Simulation summary

[DFT-PBE] HgZnS2 (space group P63mc): Debye characteristic temperature from elastic data = 225.1 K
[rigid-ion Morse (force field)] CaSrSn2O6 (space group Fm-3m, #225): Debye characteristic temperature from elastic data = 562.0 K
[SevenNet-l3i5 (machine-learned potential)] ordered Sn0.25Ge0.125Si0.625 (space group Pm, #6): Debye characteristic temperature from elastic data = 326.6 K
[DFT-PBE] SnSi2Ge3 (space group I-4m2, #119): Debye characteristic temperature from elastic data = 363.2 K
[SevenNet-l3i5 (machine-learned potential)] InNa3O2 (space group Pmmm, #47): Debye characteristic temperature from elastic data = 308.4 K
[PBEsol+D3] ordered Ga0.5Al0.5N (space group P3m1, #156): Debye characteristic temperature from elastic data = 727.0 K
[DFT-PBE] Ni (space group I4/mmm, #139): Debye characteristic temperature from elastic data = 444.9 K; vs lab value: Ni (fcc, Fm-3m): Debye temperature 375 K (mean value)
[DFT-PBEsol] rock-salt NiO (remark: not the ground state): Debye characteristic temperature from elastic data = 444.7 K; vs lab value: Debye temperature 578 K (NaCl structure, from elastic constants, from measured elastic constants)
[DFT (LDA)] Zn2SeTe (space group P3m1): Debye characteristic temperature from elastic data = 251.6 K
[DFT-r2SCAN] ordered Ge0.125Si0.875 (space group Pm, #6), in the SnSi7 lattice: Debye characteristic temperature from elastic data = 581.3 K
[DFT-PBE] In3P2As (space group Imm2, #44) (remark: doubtful): Debye characteristic temperature from elastic data = 266.6 K
[DFT-PBE] ordered Hf0.5Zr0.5N (space group P4/mmm, #123): Debye characteristic temperature from elastic data = 554.4 K
[MACE-MPA-0 (machine-learned potential)] In6AsSb5 (space group Cm): Debye characteristic temperature from elastic data = 182.2 K
[DFT-PBEsol] SrSi2 (space group P4132, #213): Debye characteristic temperature from elastic data = 353.7 K; vs lab value: Debye temperature 380 K (polycrystal, from elastic constants, quoted from Hashimoto et al.)
[SevenNet-l3i5 (machine-learned potential)] Al3BSb2As2 (space group Pmm2): Debye characteristic temperature from elastic data = 283.6 K
[DFT-r2SCAN] Co (space group Fm-3m, #225): Debye characteristic temperature from elastic data = 508.9 K; vs lab value: Debye temperature 410 K (cubic)